Simulation summary

- InNbO3 (Fd-3m): HSE06 hybrid DFT ρ 5.77 g/cm3, energy above the convex hull of competing phases 87 meV/atom
- Na2Pd3Sn5 (Cmc2_1): r2SCAN meta-GGA ρ 7.33 g/cm3, energy above the convex hull of competing phases 40 meV/atom, cohesive energy (E_coh) 3.47 eV per atom, density of states at the Fermi level 0.39 per eV per atom
- Ca2MnN3 (Cmce): r2SCAN meta-GGA net spin moment 0.00 Bohr magnetons per atom
- Ba3Sc2Cr2As2O5 (I4/mmm): r2SCAN meta-GGA E_form -2.51 eV per atom
- Zn2Sn2AsP3 (C2): r2SCAN meta-GGA κ_L along a at 300 K (BTE, r2SCAN) 26.11 W/m-K, BTE-calculated b-direction phonon thermal conductivity κ_ph at 300 K in r2SCAN 24.42 W/m-K, lattice thermal conductivity along the c axis at 300 K (BTE, r2SCAN) 25.64 W/m-K, κ-weighted median phonon MFP (r2SCAN, BTE, 300 K) 508.7 nm, direction-averaged phonon thermal conductivity of the isotopically pure crystal at 300 K from the Boltzmann transport equation with r2SCAN 27.15 W/m-K, proportion of the scattering of heat-conducting phonons due to four-phonon processes at 300 K with the r²SCAN meta-GGA 9.8 % [experiment: ZnSnP1.5As0.5 (alloy, I-42d): thermal conductivity 2.2 W/(m K) (300 K, flash thermal diffusivity)]
- Li2SiS3 (Cc): r2SCAN+rVV10 volume per atom 19.2 A^3/atom
- AgZn2GaSe2S2 (Cm): strained cells' stresses (r2SCAN+rVV10) longitudinal elastic constant c_l (input to AMSET) 98 GPa
- Mg2ZrIn3 (Cmmm): isotropic Eliashberg theory in r2SCAN isotropic Eliashberg T_c (r2SCAN, SOC-corrected where applicable) 0.0 K
- BiInTe2 (R-3m): r2SCAN meta-GGA ρ 7.14 g/cm3, energy above the convex hull of competing phases 61 meV/atom, cohesive energy (E_coh) 2.59 eV per atom, density of states at the Fermi level 0.01 per eV per atom
- MnFeSi2 (P21): r2SCAN meta-GGA max. atomic moment 1.99 μ_B, magnetic polarization J 0.81 T, magnitude of the spin polarization at the Fermi level 67 %, energy gain of the FM state over the most stable alternative spin configuration 21 meV per magnetic atom
- Fe11TiO16 (Pnnm): r2SCAN+U calculated band gap 0.89 eV
- LaIr2As2 (P4/nmm): DFT (PBEsol) net spin moment 0.00 Bohr magnetons per atom
- Zn5In2S8 (P2): r2SCAN meta-GGA elastic shear modulus 28 GPa, modulus of elasticity 72 GPa
- MgAg5 (Cmmm), (151) surface: r2SCAN meta-GGA E_surf 1.02 J m-2
- gallium(III) telluride (Imm2): r2SCAN meta-GGA E_form -0.39 eV per atom [experiment: Ga2Te3 (F-43m): formation enthalpy -199 kJ/mol (298 K, calorimetry)]
- paraelectric strontium bismuth niobate(310) surface: r2SCAN meta-GGA E_surf 0.94 J m-2
- La3ScO6 (Ia-3), temperature: 300: Boltzmann equation in r2SCAN r2SCAN direction-averaged lattice thermal conductivity κ_L at 300 K 2.64 W/m-K, 300 K lattice thermal conductivity (LTC) in the lowest-κ direction from r2SCAN Boltzmann transport calculations 2.64 W/m-K, ratio of largest to smallest principal lattice thermal conductivity at 300 K from the phonon Boltzmann equation at the r²SCAN level 1.00, r2SCAN Boltzmann-equation mean phonon linewidth relative to frequency at 300 K 4.86 %, off-diagonal share of the lattice thermal conductivity at 300 K from r2SCAN Boltzmann transport 21.55 %
- Tb4O4S3(101) surface (Amm2): r2SCAN meta-GGA (remark: may be polar) E_surf 1.01 J m-2
- Nb3Zn3N (Fd-3m): r2SCAN meta-GGA E_form -0.61 eV per atom
- YFe2Ge2 (I4/mmm): Meep, on r2SCAN photomask dense-line image contrast 94.4 %, mask's best-focus shift between two pitches 7.0 nm
- SrCaMnO4(211) surface (I4mm): r2SCAN+U E_surf 1.35 J m-2
- BaZr4S8 (R-3m): r2SCAN meta-GGA E_form -1.96 eV per atom
- CuHgMn2O6 (C2/m): r2SCAN+U, with HSE06's ε∞ highest zone-centre phonon wavenumber with the longitudinal-optical (LO) correction 687 cm^-1, zero-frequency birefringence 0.87
- ScV2O6 (P1), temperature: 300: Boltzmann equation in r2SCAN+U (remark: without scattering by spins) average κ_lat (r2SCAN+U, 300 K) 4.10 W/m-K, minimum over directions of the lattice thermal conductivity κ_l at 300 K from Boltzmann transport using r2SCAN with a Hubbard U correction 2.99 W/m-K, ratio of κ_ph along the most conductive direction to that along the least conductive (300 K, Boltzmann equation, r²SCAN+U) 1.61
- alpha-strontium metatantalate: HSE06 hybrid DFT net spin moment 0.00 Bohr magnetons per atom
- bcc bismuth: r2SCAN+rVV10, for the best-conducting or the mean polarisation ħω_p of the lowest plasmon (most conductive polarisation or polarisation average) 15.49 eV
- BaPdO3 (Pm-3m): r2SCAN meta-GGA (remark: the magnetic order is undecided) max. atomic moment 0.23 μ_B, magnetic polarization J 0.10 T, magnitude of the spin polarization at the Fermi level 43 %, energy gain of the FM state over the most stable alternative spin configuration 4 meV per magnetic atom
- SrRh4Sb2 (P4_2/mnm): r2SCAN+rVV10 intraband plasma frequency for a-axis polarisation 2.49 eV, b-axis plasma frequency 2.49 eV, intraband plasma frequency for c-axis polarisation 5.13 eV, free-carrier plasma frequency along the direction where it is highest 5.13 eV
- Sr2Hf7O16 (R-3): r2SCAN meta-GGA ρ 8.92 g/cm3, energy above the convex hull of competing phases 4 meV/atom, cohesive energy (E_coh) 7.48 eV per atom
- chalcopyrite silver gallium sulfide: r2SCAN's bands fitted to HSE06's (with spin-orbit coupling) bandgap of the input band structure (HSE06 with SOC) 2.28 eV
- Mn2VO5 (C2/c): r2SCAN+U ρ 4.06 g/cm3, energy above the convex hull of competing phases 35 meV/atom
- BaMg5In2 (Immm), spin-orbit: if heavy: r2SCAN with the coupling to phonons electronic heat capacity coefficient calculated with r2SCAN, after any correction for spin-orbit interaction 9.00 mJ/(mol K²)